DFT results

Within r2SCAN meta-GGA, lithium fluorosilicate [P321] (remark: without LO-TO splitting) is found to have a top zone-centre optical mode of 803 1/cm.

Within DD-RSH-CAM, HfZr₃O₈ [I4̄2m] is found to have a calculated direct gap Eg,dir of 6.844 eV and a median optical transition energy of 11.11 eV.

AgPtAu₆ [I4/mmm] (ε_biax = +2.25% in the (110) plane, all other strains zero) was studied in r2SCAN meta-GGA, where its average in-plane normal stress (+ tensile, − compressive) equals 6.444 GPa.

Within PET-OMat-S (machine-learned potential), La₅Bi₄Sb [Immm] is found to have an E_form of -1.08 eV/atom.

Ti2MoSn [P42/mmc] was studied in HSE06 hybrid DFT, where its DOS within ~0.4 eV of EF equals 1.021 states/eV per atom.

Within HSE06+BSE, SrGeP2O8 [C2/m] (+1.2% biaxial strain in the (001) plane) is found to have a binding energy of the lowest Q = 0 exciton of 1.268 eV, a reflectance (589 nm) of 7.468 % and a n at 589 nm of 1.752.

In₇As₃Sb₄ [R3] was studied in HSE06 hybrid DFT, where its calculated energy band gap equals 0.25 eV.

Ru₂PtCu₄Al₃ [P3m1] was studied in r2SCAN meta-GGA, where its DOS within ~0.2 eV of EF equals 0.689 states/eV per atom.

RuPt₂NiAl₄ [Cmmm] (+1% isotropic strain within the (010) plane) was studied in r2SCAN meta-GGA, where its volume per atom equals 13.4 Å^3/atom.

Within GGA-PBEsol, MoNiAg₂Al₆ [Amm2] (uniaxial strain ∥ [100]: -1%) is found to have a DOS within ~0.2 eV of EF of 0.337 states/eV per atom, a ΔE vs. the undeformed cell of 0.464 meV per atom and a uniaxial stress (tension positive) of -1.177 GPa.

Within GGA-PBEsol, MoCu₃ [Pm3̄n] is found to have a magnetization M of 0.67 μB per atom.

Within HSE12s, ScNi₂Ga [Cmcm] is found to have a calculated energy band gap of 0.00 eV.

Within GGA-PBEsol, NiAuCuIn [P4₂22] is found to have a DOS within ~0.4 eV of EF of 0.423 states/eV per atom, a largest normal-mode wavenumber at the simulation cell's Brillouin-zone center of 209.8 1/cm and a total-energy difference E − E(ordered F4̄3m) of -1.078 meV per atom.

Within rVV10, Sn₄H₆Cl₁₀Si₄ [P1̄] is found to have a B0 of 8 GPa.

TaPt₄Ni₄ [I4/mmm] was studied in EAM (force field), where its lowest q = 0 optical phonon frequency ν_opt (minus sign if imaginary) equals 67.57 1/cm.

Within r2SCAN meta-GGA, InGa2Al3Sb6 [R3] is found to have a speed of sound (shear waves, polycrystal) of 2.510 km/s and a Debye temperature (elastic) of 266.7 K.

Within PET-OMat-S (machine-learned potential), Ca₂PtNi₃P₄ [P4̄m2] (remark: without LO-TO splitting) is found to have a top zone-centre optical mode of 358 1/cm.

Within DFT-LDA, KBaSb [F4̄3m] is found to have a lowest q = 0 optical phonon frequency ν_opt (minus sign if imaginary) of 98.00 1/cm and an optical anisotropy Δn (ne − no) of 0.000.

Within HSEsol, ZnInAsSe [R3m] is found to have an E_onset (α = 10 μm⁻¹) of 2.417 eV, a reflectance (589 nm) of 28.42 %, a n at 589 nm of 3.257, a k at 589 nm of 0.277, a n at 193 nm of 1.644 and a k at 193 nm of 2.033.

Within r2SCAN+SOC, AuSnBi [I4mm] (at the lattice parameters of AgSnBi) (remark: doubtful) is found to have a DOS within ~0.2 eV of EF of 0.464 states/eV per atom and a mean carrier speed at the Fermi energy of 7.221 10⁵ m/s.

Within MACE-MPA-0 (machine-learned potential), BaAu3Cu2 [P6/mmm] is found to have a B0 of 69 GPa.

cupric sulfide [C2/m] was studied in r2SCAN meta-GGA, where its E_form equals -0.22 eV/atom. Experiment gives CuS (P63/mmc) a formation enthalpy of -53.1 kJ/mol (298 K).

Within r2SCAN meta-GGA, Ca₄P₂ClI [R3̄m] is found to have a hole effective mass (harmonic mean over directions) of 0.770 m_0.

Within vdW-DF2, mu-Nb₆Co₇ [R3̄m] is found to have a magnetization M of 0.02 μB per atom.

TaHfW₂ [Fm3̄m] (at the lattice parameters of TaNbW₂) was studied in vdW-DF2, where its DOS within ~0.2 eV of EF equals 1.171 states/eV per atom, its mean carrier speed at the Fermi energy equals 5.567 10⁵ m/s, its Voigt–Reuss–Hill shear modulus equals 69.29 GPa, its E_VRH equals 188.4 GPa, its single-crystal elastic constant C11 equals 306.2 GPa and its single-crystal elastic constant C12 equals 182.2 GPa.

Within HSE12+SOC, CoPdGeSi₃ [R3m] (at the lattice parameters of CoNiGeSi₃) is found to have a DOS within ~0.2 eV of EF of 0.139 states/eV per atom.

RbTaP₂O₈ [C2/m] was studied in HSE06 hybrid DFT, where its volume per atom equals 16.4 Å^3/atom.

Within PET-OMat-S (machine-learned potential), Cu₂TiSe₂Te [Imm2] is found to have a volume per atom of 23.8 Å^3/atom.

CoRh₃Sb₄P₄ [P1] (at the lattice parameters of CoRh₃As₄P₄) was studied in r2SCAN meta-GGA, where its average nearest-neighbor distance equals 2.285 Å and its avg. NN distance at the Sb site (4 neighbors) equals 2.505 Å.

Within HSE06 hybrid DFT, zinc-blende cadmium(II) sulfide [F4̄3m] (uniaxial strain ∥ [110]: +2%) is found to have a volume per atom of 25.6 Å^3/atom. Measurements on unstrained CdS (F-43m) find a volume of 24.81 Å³/atom (diffraction).

Within r2SCAN meta-GGA, hexagonal perovskite barium nickelate (-2% isotropic strain within the (112̄0) plane) is found to have a hole effective mass (harmonic mean over directions) of 1.925 m_0, a ΔE vs. the undeformed cell of 8.382 meV per atom and an average in-plane normal stress (+ tensile, − compressive) of -4.898 GPa.

Within DFT-LDA, FeGaI6 [Cm] (at 0.5 GPa) is found to have a largest local magnetic moment (spin contribution) of 3.380 μ_B.